First-principles data

compound; symmetry; system; theory; remark; result; experimental value
CdMnTe2; P-3m1; -; r²SCAN; not the ground state; "density of states N(E) averaged over approximately EF ± 0.2 eV 0.069 states/eV per atom; spin polarization near EF 91.63 %; largest local magnetic moment (spin contribution) 4.409 Bohr magnetons"; -
monoclinic ordered Ge0.25Sn0.75S; Cm; 2 GPa; GW (G0W0@PBE); -; computed lowest direct bandgap 0.998 eV; Ge0.25Sn0.75S (Pnma): smallest direct gap = 1.31 eV (nanostructure, diffuse reflectance)
orthorhombic Sn2Mn2Ge; Cmce; -; GGA-PBE; -; "unit-cell edge length a 5.806 Å; b lattice parameter 18.41 Å; c-axis length 6.707 Å"; -
rhombohedral ordered Mg0.6Zn0.4O; R-3m; -; MACE-MPA-0 (machine-learned potential); -; volume per atom 9.9 Å3/atom; -
TlI-type SnS; -; -0.8% [001] uniaxial strain; rev-vdW-DF2; -; "unit-cell edge length a 4.102 Å; b lattice parameter 11.53 Å; c-axis length 4.068 Å; theoretical density 5.206 g cm⁻³; mean distance to the closest neighbouring atom 2.606 Å; shortest S–neighbor distance in the first coordination shell 2.606 Å"; unstrained SnS (orthorhombic, Pnma): density = 5.08 g/cm³
cubic FeSrBaH6; F-43m; -; GGA-PBE; -; volume per atom 12.6 Å3/atom; -
YAlN2; P4/mmm; at 3 GPa; LDA; -; "stiffness matrix element C33 415.4 GPa; stiffness matrix element C44 158.0 GPa"; -
half-Heusler FeNbSb; -; +6.75% [001]/[110] shear strain; GW (G0W0@PBE); -; computed lowest direct bandgap 0.833 eV; -
monoclinic Mo3TiN4; P2/m; under biaxial strain of +1.6% in the (001) plane; r²SCAN; -; "unit-cell edge length a 5.012 Å; b lattice parameter 2.903 Å; c-axis length 5.577 Å; theoretical density 8.017 g cm⁻³; mean distance to the closest neighbouring atom 2.163 Å; shortest Mo–neighbor distance in the first coordination shell 2.166 Å"; -
rhombohedral MoTaC2; R-3m; 3 GPa; GGA-PBE; -; "density of states N(E) averaged over approximately EF ± 0.2 eV 0.443 states/eV per atom; avg. Fermi velocity vF 5.694 10⁵ m/s"; -
orthorhombic AlZr3N; Cmcm; -; PET-OMat-S (machine-learned potential); -; volume per atom 17.5 Å3/atom; -
orthorhombic TiHfGe2Si2; F222; -; GGA-PBE; -; volume per atom 16.2 Å3/atom; -
monoclinic Ni7PdGe4Si4; Pm; +0.8% [001] uniaxial strain; GGA-PBEsol; -; volume per atom 12.9 Å3/atom; -
rhombohedral InCdScO4; R3m; 2.5 GPa; GGA-PBEsol; -; volume strain εV -1.629 %; -
tetragonal BiLiGe2O6; P4/mmm; 9 GPa; GGA-PBE; -; volume per atom 10.4 Å3/atom; -
tetra-auricupride (CuAu); -; under biaxial strain of +0.5% in the (001) plane; PET-OMat-S (machine-learned potential); doubtful: it relaxed to a cell whose proportions differ from the given one's by over 8%; softest optical mode frequency at q = 0 (negative if unstable) 149.3 cm⁻¹; -